Calculated properties

Crystal & Symmetry & System & Functional & Remark & Result & experimental value \\
\hline
WC-type tantalum nitride & - & +3% biaxial strain parallel to (0001) & SevenNet-0 (machine-learned potential) & - & volume 11.4 Å³ per atom & unstrained TaN (P-6m2): volume 10.78 Å³/atom (diffraction) \\
lithium niobite (LiNbO$_2$) & - & +3% biaxial strain parallel to (0001) & PBEsol & - & strain normal to the (0001) plane -0.973 % & - \\
Ga$_4$TeSe$_3$ & P-3m1 & ordered P-3m1 structure with 17% unlike-atom pairs & PBE+D3(BJ) & - & volume 25.9 Å³ per atom & - \\
MnPtGa & P63/mmc & - & optB86b-vdW & - & magnetic moment 1.14 μB per atom & saturation moment per atom 1.05 μB (Ni2In type, powder, magnetometry) \\
BaPbP & P-6m2 & - & MACE-MPA-0 (machine-learned potential) & without LO-TO splitting & highest zone-center phonon 150 cm⁻¹ & - \\
cesium hexafluoroarsenate & R-3 & in the RbAsF$_6$ lattice & PBEsol & - & lowest optical phonon at the zone centre (negative if imaginary) 80.32 cm⁻¹; mean electronic relative permittivity 2.208; long-wavelength refractive index (mean over directions) 1.486; birefringence (extraordinary less ordinary index) 0.017 & - \\
Sn$_2$SiGe$_3$ & P3m1 & under biaxial strain of +2% in the (0001) plane, other dimensions fixed & PET-MAD-S 1.6 (machine-learned potential) & - & energy relative to the unstrained cell 8.512 meV/atom; mean in-plane stress, positive in tension 2.485 GPa & - \\
AlIn$_2$Cu$_3$O$_6$ & C2/m & +4.5% biaxial strain parallel to (010) & PBEsol & doubtful: the gap is so narrow that the bands may be inverted & hole mass (harmonic mean over directions) 1.325 m_e & - \\
CuZn2Mn9O16 & C2 & - & PBE+U & - & formation energy -1.92 eV per atom & - \\
Al$_6$PAs$_3$Sb$_2$ & Cm & at 2 GPa & PET-OMAD-S (machine-learned potential) & - & volume 23.6 Å³ per atom & - \\
Al$_3$SnTiZr$_3$ & Pm & in the Zr$_3$TiGaAl$_3$ lattice & PBE & - & mean distance to the nearest neighbour 2.875 Å; mean distance from the Sn site to its 12 nearest neighbours 3.024 Å & - \\
FeBi$_2$ScO$_6$ & R3 & +2% biaxial strain parallel to (0001) & PBE0 & - & calculated band gap 4.10 eV & - \\
NbPb$_2$ScO$_6$ & Pmm2 & - & MACE-MPA-0 (machine-learned potential) & - & lowest optical phonon at the zone centre (negative if imaginary) -87.94 cm⁻¹ & - \\
InPd$_2$Sr$_2$ & C2/c & - & r²SCAN & - & lattice constant a 10.46 Å; lattice constant b 6.049 Å; lattice constant c 8.354 Å; density 6.501 g/cm³; mean distance to the nearest neighbour 2.939 Å; β of the conventional cell 103.7 ° & a = 10.487, b = 6.035, c = 8.306 Å (Crystal structure determination, on the paper's own axes) \\
AlGaCu$_2$O$_4$ & P-3m1 & -1% [0001] uniaxial strain & revPBE+D3(BJ) & - & electron effective mass 0.56 electron masses & - \\
Ba3Ga3Si2VO14 & P321 & - & PBE & doubtful: it includes the strain energy of another functional's geometry & formation energy -2.52 eV per atom & - \\